crystal, space group, system, functional, remark, result, observed
MoSeS, P-6m2, +1.5% biaxial strain in the (0001) plane, PBE+D3(BJ), -, atomic volume 18.9 Å³/atom, -
bismuth orthophosphate (BiPO₄), Cmmm, -, PET-OMAD-S (machine-learned potential), -, atomic volume 11.6 Å³/atom, BiPO4 (P21/m): volume = 13.44 Å³/atom (diffraction)
K₂TaNbO₆, Pm, -1.5% biaxial strain in the (001) plane, DFT (PBEsol), doubtful, electron effective mass 0.40 mₑ, -
Al₂SiGeO₇, Cm, -, AM05, doubtful, orientationally averaged effective hole mass (harmonic average) 1.855 mₑ, -